Calculated properties

Cd2MnZnS4 (Cm) by MACE-MPA-0 (machine-learned potential) -> volume 23.6 Å³ per atom
Sr2Cu3InO7 (#47) by PET-MAD-S 1.6 (machine-learned potential) -> volume 12.2 Å³ per atom
ordered HfS0.5Se1.5 (#156) by PBE+D3(BJ) -> volume 23.5 Å³ per atom
Cd3ZnS3Se (#160), biaxially strained by +2.4% in the (10-10) plane by GGA-PBE -> volume 26.0 Å³ per atom
Ga2AlP3 (#36), biaxially strained by +0.8% in the (100) plane by PET-OMat-S (machine-learned potential) -> volume 21.1 Å³ per atom
GaAlNSb (#8) by PET-MAD-S 1.6 (machine-learned potential) -> volume 18.4 Å³ per atom
ordered Al0.25Ga0.75N (#156) by GGA-PBEsol -> volume 11.1 Å³ per atom
Sr2TiTaSe6 (P4/mmm) by GGA-PBE -> volume 26.1 Å³ per atom
ordered HgS0.5Se0.5 (#160) by optB86b-vdW+U -> volume 28.1 Å³ per atom
CdSnS2 (#160), +1.5% uniaxial strain parallel to [1-100] by r2SCAN+rVV10 -> volume 27.2 Å³ per atom
BaSrHf2O6 (P4/mmm) by GGA-PBEsol -> volume 14.0 Å³ per atom
ordered Sn0.25Si0.75C (#160) by GFN1-xTB (tight binding) -> volume 12.8 Å³ per atom
PbBi2RuO6 (#25) by GGA-PBEsol -> volume 16.2 Å³ per atom
CoFe (#187) by r2SCAN meta-GGA -> volume 10.0 Å³ per atom [observed: CoFe (Pm-3m): volume 11.66 Å³/atom (diffraction)]
HfZr3O8 (Amm2), at 10 GPa by PET-MAD-S 1.6 (machine-learned potential) -> volume 10.7 Å³ per atom
ordered Zr0.25Hf0.75O2 (#115) by GGA-PBE -> volume 14.3 Å³ per atom